Simulation summary

Calculations on PbSn [P4/mmm] with DFT-PBEsol yield a computed electronic band gap of 0.00 eV.
Calculations on Ca2PbMoO6 [R3] with at 0 K, r2SCAN yield a max. clamped EO coefficient r_ij of 31.76 pm/V, a maximum clamped electro-optic figure of merit n³r of 343.7 pm/V and a maximum clamped n³r/ε (ε along the applied field) of 8.38 pm/V.
Calculations on KNa4I4Cl [I4/m] with r2SCAN+rVV10 yield a volume per atom of 32.5 Å³ per atom.
Calculations on Li2BaSnS4 [I-42m] with r2SCAN+rVV10 yield an incompressibility of 42 GPa.
Calculations on HfTiCl4 [Pmn21] with r2SCAN+D4 yield a ΔE_f of -1.83 eV per atom.
With r2SCAN+rVV10 with independent particles and r2SCAN+rVV10's gap, where absorption reaches 1 per μm, we obtain for CsAuO2 [Cmcm] (remark: by direct transitions alone, 0.96 eV above the indirect gap) an optical absorption edge taken at α = 1 μm⁻¹ of 2.93 eV.
Calculations on Sb2TeSe2 [Cm] with r2SCAN with spin-orbit coupling yield a valley splitting energy at the top of the valence band with the r2SCAN meta-GGA of 0.000 meV.
Calculations on Li2NpS3 [Cmmm] with DFT (r2SCAN) yield a density of 4.44 g/cm3, an energy relative to competing phases of -25 meV atom⁻¹ and a cohesive energy (E_coh) of 4.45 eV per atom.
With DFT-PBEsol, we obtain for Na2MgSiS4 [Pmn21] a ΔE_f of -1.08 eV per atom.
With r2SCAN+rVV10, we obtain for Ge2SiH [P1] a hole effective mass in the heaviest direction of 33.37 m_e, an energy separation to the next band at the valence band maximum of 0.00 eV, a closest approach in energy of the next band to the lowest conduction band in the vicinity of the CBM of 0.08 eV, a minimum splitting between the top two valence bands near the VBM of 0.00 eV, an energy of the lowest opposite-spin conduction state above the conduction band minimum of 0.00 eV and a magnitude of the exchange splitting of the valence band edge of 0.00 eV.
With DFT (r2SCAN), we obtain for Na3BP2 [P21/c] a volume per atom of 22.7 Å³ per atom. Measurements on Na3BP2 (P21/c) find a volume of 23.12 Å³/atom (diffraction).
Calculations on LaNiH3 [Cmcm] with DFT (r2SCAN) yield a maximum magnetic moment on an individual atom of 0.73 μ_B, a saturation magnetic polarisation J_s of 0.18 T, an unsigned degree of spin polarisation at E_F of 7 % and a FM stabilisation energy against the most favourable competing order of 12 meV per magnetic atom.
With DFT (r2SCAN), we obtain for Sc3IF8 [P4/mmm] a ΔE_f of -3.92 eV per atom.
Calculations on AgBi(CO3)2 [R-3] with DFT (r2SCAN) yield a magnetic moment of 0.00 μB/atom.
Calculations on Li2UO4 [Pbam] with hybrid DFT (HSE06) yield a computed smallest direct gap of 4.07 eV.
With PBEsol with the coupling to phonons, we obtain for LuPtAu [I4mm] an electronic heat capacity coefficient γ_el of 4.09 mJ/(mol K²).